crystal, space group, case, functional, remark, result, measured
YLuAl2O6, P-3m1, -1.6% biaxial strain in the (0001) plane, MACE-MPA-0+D3(BJ) (machine-learned potential), -, cell volume per atom 11.3 Å³/atom, -
GeSb2SeTe3, R3m, -, rev-vdW-DF2, -, cell volume per atom 29.7 Å³/atom, -
La3Co2, R-3, -, DFT-PBEsol, -, mean density of states in a window of roughly ±0.4 eV centred on EF 1.025 states/eV per atom, -
NbSiC2, P3m1, P3m1 order with 38% unlike pairs, DFT-r2SCAN, doubtful: it includes the strain energy of another functional's geometry, energy relative to the ordered P63mc structure -36.25 meV atom⁻¹, -
Ta2W2C3N, Fmm2, -, MACE-MPA-0 (machine-learned potential), -, B0 395 GPa, -
Ga2AlN2Sb, P3m1, -, TPSS, doubtful, mean density of states in a window of roughly ±0.2 eV centred on EF 0.225 states/eV per atom, -
Au, Im-3m, -, DFT-PBE, doubtful, mean density of states in a window of roughly ±0.2 eV centred on EF 0.284 states/eV per atom, -
HgTe (mercury telluride), F-43m, +1.6% uniaxial strain along [001], MACE-MPA-0+D3(BJ) (machine-learned potential), -, cell volume per atom 35.5 Å³/atom, unstrained HgTe (F-43m): volume = 33.50 Å³/atom (diffraction)
GeSi2O6, C222, -, HSE06@PBE, -, calculated smallest direct gap 6.601 eV, -
CdZn3SSe3, R3m, -, SevenNet-l3i5 (machine-learned potential), -, cell volume per atom 24.2 Å³/atom, -
B6N5P, Cm, -, MACE-MPA-0 (machine-learned potential), -, frequency of the lowest Γ-point optical mode (negative values denote imaginary frequencies) 290.5 cm^-1, -
LaRuSi, P4/nmm, "-4.5% biaxial strain in the (001) plane, other dimensions held", DFT-PBEsol, -, average nearest-neighbor distance 2.594 Å; distance from ruthenium to the closest atom in its first coordination shell 2.370 Å; distance from Ru to its farthest first-shell neighbor 2.370 Å, -
ordered In0.25Ga0.75Te0.25Se0.75, P3m1, +0.75% biaxial strain in the (0001) plane, PBE+D3(BJ), -, lattice strain Δd/d0 of the (0001) planes -0.440 %, -
vacancy-ordered double perovskite rubidium hexachlorostannate, -, -, DFT-r2SCAN, -, ΔEf -1.74 eV/atom, "formation enthalpy = -1529 kJ/mol, or -1.761 eV/atom (single crystal, 298 K)"
ordered W0.5Mo0.5Se2, -, "ultrathin sheet, +3% biaxial strain in its plane", PBE0@PBE, -, calculated smallest direct gap 2.313 eV, -
SnGeSSe, -, "sheet, +2% uniaxial strain along a shortest lattice vector, other dimensions held", DFT-PBEsol, -, average nearest-neighbor distance 2.534 Å; thickness excluding van der Waals radii 8.060 Å; distance from germanium to the closest atom in its first coordination shell 2.387 Å; distance from Ge to its farthest first-shell neighbor 2.661 Å, -
tetradymite-type Sb2SeTe2, -, -1.6% biaxial strain in the (0001) plane, r²SCAN+D3(BJ), -, E(ε) − E(0) 4.464 meV atom⁻¹; mean in-plane stress (negative in compression) -1.444 GPa, -
Ni2Ge, P63/mmc, -, LDA (VWN), -, mean density of states in a window of roughly ±0.2 eV centred on EF 0.614 states/eV per atom, -
InGaS3, Cm, -0.75% biaxial strain in the (010) plane, DFT (LDA), -, directionally averaged hole effective mass (harmonic mean) 0.839 m₀; E(ε) − E(0) 1.069 meV atom⁻¹; mean in-plane stress (negative in compression) -1.020 GPa, -
HfNbSn2S8, Cm, -, PBE+D3(BJ), -, a-axis length 23.60 Å; lattice constant b 3.572 Å; unit-cell parameter c 6.410 Å; crystallographic density Dx 4.878 g/cm³; average nearest-neighbor distance 2.510 Å; cell angle beta (conventional cell) 105.4 °, -
SrCuO2, Cmcm, -0.5% biaxial strain in the (001) plane, DFT-PBE, doubtful, mean in-plane stress (negative in compression) -0.868 GPa, -
HgZn2Te3, P63mc, -, DFT-PBEsol, -, calculated smallest direct gap 0.261 eV, -
GaAlAsSb, R3m, -, HSE06@PBE, -, calculated VBM–CBM gap 1.05 eV, -
GeBi2S2Te2, I-4m2, -, DFT-r2SCAN, doubtful: it includes the strain energy of another functional's geometry, ΔEf -0.08 eV/atom, -